Computed values

| compound | space group | case | functional | remark | volume per atom [Å3/atom] | measured |
|---|---|---|---|---|---|---|
| cubic iridium monosilicide | Pm-3m | - | GGA-PBE | - | 13.6 | IrSi (Pnma): volume = 13.99 Å³/atom (diffraction) |
| tetragonal indium metal | I4/mmm | P = 4 GPa | r2SCAN meta-GGA | - | 24.3 | In (I4/mmm) at ambient pressure: volume = 26.14 Å³/atom (diffraction) |
| grattarolaite (Fe3PO7) | R3m | - | DFT-LDA | not the ground state | 11.4 | volume = 11.54 Å³/atom (diffraction) |
| monoclinic Fe4Co2PtNi | C2/m | - | EAM (force field) | - | 11.5 | - |
| monoclinic Sn4Ge3Si5 | Cm | (100) plane strained biaxially by +2% | GGA-PBEsol | - | 27.2 | - |
| orthorhombic KLaSi4 | Pmmm | - | MACE-MPA-0 (machine-learned potential) | - | 22.5 | - |
| orthorhombic NbVN2 | Pmm2 | - | SevenNet-l3i5 (machine-learned potential) | - | 10.0 | - |
| cubic perovskite strontium tin oxide | - | - | GGA-PBE | - | 13.9 | SrSnO3 (Pnma): volume = 13.13 Å³/atom (diffraction) |
| zinc-blende gallium monophosphide | - | under uniaxial strain of +1% in the [110] direction | PET-OMat-S (machine-learned potential) | - | 21.0 | unstrained GaP (F-43m): volume = 20.24 Å³/atom (diffraction) |
| tetragonal HfMoSe4 | P4/mmm | - | GGA-PBE | - | 22.2 | - |
| trigonal Zr2Mo3C3Sn2 | P3m1 | - | GGA-PBE | - | 18.1 | - |
| HfZrTi2O8 | C222 | - | GGA-PBEsol | - | 12.7 | - |
| orthorhombic AlGaAs2 | Pmn2_1 | - | GFN1-xTB (tight binding) | - | 22.8 | - |
| tetragonal SnPb2Ge3 | I-4m2 | - | PET-MAD-S 1.6 (machine-learned potential) | - | 31.2 | - |
| InGaZnO4 | R3m | - | DFT-LDA | - | 11.3 | - |
| orthorhombic InGaPSb | Pmm2 | - | GGA-PBEsol | - | 26.8 | - |
| orthorhombic TaMo | Cmmm | - | rVV10 | - | 17.3 | - |
| Ti3Ga | I4/mmm | - | DFT-LDA | - | 15.2 | Ti3Ga (P63/mmc): volume = 16.54 Å³/atom (diffraction) |
| hexagonal Na6SiS | P-6m2 | - | GGA-PBEsol | - | 25.0 | - |
| rock-salt indium mononitride | - | - | r2SCAN meta-GGA | - | 12.6 | InN (P63mc): volume = 15.39 Å³/atom (diffraction) |
| Ge7Si5 | Cm | -2.4% biaxial strain in the (001) plane | GGA-PBEsol | - | 21.0 | - |
| vacancy-ordered double perovskite cesium hexaiodostannate(IV) | - | under uniaxial strain of -2% in the [111] direction | GGA-PBE | - | 48.1 | unstrained Cs2SnI6 (Fm-3m): volume = 43.67 Å³/atom (293 K, diffraction) |
| trigonal Mg5ZnO6 | P31m | - | rigid-ion Morse (force field) | - | 12.0 | - |
| beta-tellurium(VI) oxide | - | - | SevenNet-0 (machine-learned potential) | - | 12.1 | volume = 11.35 Å³/atom (diffraction) |